{"formula": "intermetallic HfNbAu", "sg": "P4/nmm", "xc": "MS0", "remark": "doubtful: it includes the strain energy of another functional's geometry", "enthalpy of formation [eV atom⁻¹]": -0.44}
{"formula": "BaCaGa", "sg": "P4/nmm", "xc": "rVV10", "remark": "doubtful: it includes the strain energy of another functional's geometry", "enthalpy of formation [eV atom⁻¹]": -0.30}
{"formula": "HfZrNi2GaSb", "sg": "Fdd2", "xc": "GGA-PBEsol", "enthalpy of formation [eV atom⁻¹]": -0.73}
{"formula": "Pb2OF2", "sg": "P42/nmc", "xc": "SCAN+rVV10", "remark": "doubtful: it includes the strain energy of another functional's geometry", "enthalpy of formation [eV atom⁻¹]": -1.99}
{"formula": "Y6Ir3Co2NiZn3", "sg": "Imm2", "xc": "GGA-PBEsol", "enthalpy of formation [eV atom⁻¹]": -0.56}
{"formula": "Ta7VCr2Rh2", "sg": "Cm", "xc": "OFR2", "remark": "doubtful: it includes the strain energy of another functional's geometry", "enthalpy of formation [eV atom⁻¹]": -0.15}
{"formula": "magnesium hafnium zirconium nitride Mg2HfZr3N6", "sg": "C2/m", "xc": "r²SCAN", "enthalpy of formation [eV atom⁻¹]": -1.79}
{"formula": "ilmenite CdTiO3", "sg": "R-3", "xc": "GGA-PBEsol", "remark": "doubtful: two programs disagree under PBEsol", "enthalpy of formation [eV atom⁻¹]": -2.37, "experiment": "formation enthalpy = -1231 kJ/mol (298 K, Barin's thermochemical tables)"}
{"formula": "intermetallic Zr3ScCo8Al4", "sg": "Pm-3m", "xc": "GGA-PBEsol", "enthalpy of formation [eV atom⁻¹]": -0.46}
{"formula": "intermetallic Y2Co2IrRh", "sg": "C2/m", "xc": "MACE-MPA-0 (machine-learned potential)", "remark": "not the ground state", "enthalpy of formation [eV atom⁻¹]": -0.51}
{"formula": "tin selenide Sn5Se6", "sg": "C2/m", "xc": "DFT-LDA", "remark": "doubtful: it includes the strain energy of another functional's geometry", "enthalpy of formation [eV atom⁻¹]": -0.41}
{"formula": "intermetallic IrGa2", "sg": "P-62m", "xc": "GAM", "remark": "doubtful: it includes the strain energy of another functional's geometry", "enthalpy of formation [eV atom⁻¹]": -0.48}
{"formula": "Hf3S4Te2", "sg": "C2/m", "xc": "HSE06+D3(BJ)", "remark": "doubtful: it includes the strain energy of another functional's geometry", "enthalpy of formation [eV atom⁻¹]": -1.53}
{"formula": "Zn2Ge2P3As", "sg": "C2", "xc": "SevenNet-l3i5+D3(BJ) (machine-learned potential)", "enthalpy of formation [eV atom⁻¹]": -0.18}
{"formula": "indium tin telluride InSn2Te3", "sg": "P-3m1", "xc": "DFT-LDA", "remark": "doubtful: it includes the strain energy of another functional's geometry", "enthalpy of formation [eV atom⁻¹]": -0.24}
{"formula": "tantalum niobium molybdenum carbide Ta5Nb2MoC8", "sg": "Pm", "xc": "r²SCAN", "enthalpy of formation [eV atom⁻¹]": -0.28}
{"formula": "Cs2RuF2I2Br2", "sg": "Fmmm", "xc": "r²SCAN", "enthalpy of formation [eV atom⁻¹]": -1.65}
{"formula": "yttrium gold telluride Y5AuTe4", "sg": "I4/m", "xc": "HSE", "remark": "doubtful: it includes the strain energy of another functional's geometry", "enthalpy of formation [eV atom⁻¹]": -1.44}
{"formula": "Cu4Hf2Se5S", "sg": "Pm", "xc": "r²SCAN", "enthalpy of formation [eV atom⁻¹]": -0.88}
{"formula": "hafnium zirconium tin sulfide Hf2Zr2SnS10", "sg": "C2/m", "case": "2D sheet, thickness 1 layer", "xc": "HSE06+D3(BJ)", "remark": "doubtful: it includes the strain energy of another functional's geometry", "enthalpy of formation [eV atom⁻¹]": -1.47}
{"formula": "In4PSb3", "sg": "R3m", "xc": "r2SCAN+D3(BJ)", "remark": "doubtful: it includes the strain energy of another functional's geometry", "enthalpy of formation [eV atom⁻¹]": -0.21}
{"formula": "tin selenide Sn6Se5", "sg": "C2/m", "xc": "HSE", "remark": "doubtful: it includes the strain energy of another functional's geometry", "enthalpy of formation [eV atom⁻¹]": -0.25}
{"formula": "PdSe2", "sg": "Pa-3", "xc": "LDA+SOC", "remark": "doubtful: it includes the strain energy of another functional's geometry", "enthalpy of formation [eV atom⁻¹]": -0.30}
{"formula": "V2NiPt3Si6", "sg": "Fmm2", "xc": "optPBE-vdW", "remark": "doubtful: it includes the strain energy of another functional's geometry", "enthalpy of formation [eV atom⁻¹]": -0.30}
{"formula": "HgZn4S3Se2", "sg": "Imm2", "xc": "HSE", "enthalpy of formation [eV atom⁻¹]": -0.78}
{"formula": "intermetallic Hf2Ni2Zn3", "sg": "C2/m", "xc": "r²SCAN", "enthalpy of formation [eV atom⁻¹]": -0.39}
{"formula": "lanthanum gallium aluminum silicide La2GaAlSi4", "sg": "Amm2", "xc": "HSE", "enthalpy of formation [eV atom⁻¹]": -0.47}
{"formula": "hafnium nickel silicide HfNiSi2", "sg": "P4/nmm", "xc": "r2SCAN+rVV10", "enthalpy of formation [eV atom⁻¹]": -0.64}
{"formula": "lead cadmium selenide PbCd3Se4", "sg": "I-42m", "xc": "HSE", "enthalpy of formation [eV atom⁻¹]": -0.64}
{"formula": "barium tantalum arsenide Ba2TaAs3", "sg": "Cmcm", "xc": "HSE", "remark": "doubtful: it includes the strain energy of another functional's geometry", "enthalpy of formation [eV atom⁻¹]": -1.06}
{"formula": "cesium magnesium iodide Cs2MgI4", "sg": "I4/mmm", "xc": "vdW-DF2", "enthalpy of formation [eV atom⁻¹]": -1.65}
{"formula": "Rh3Cu3Ag", "sg": "Cmcm", "xc": "r²SCAN", "enthalpy of formation [eV atom⁻¹]": 0.11}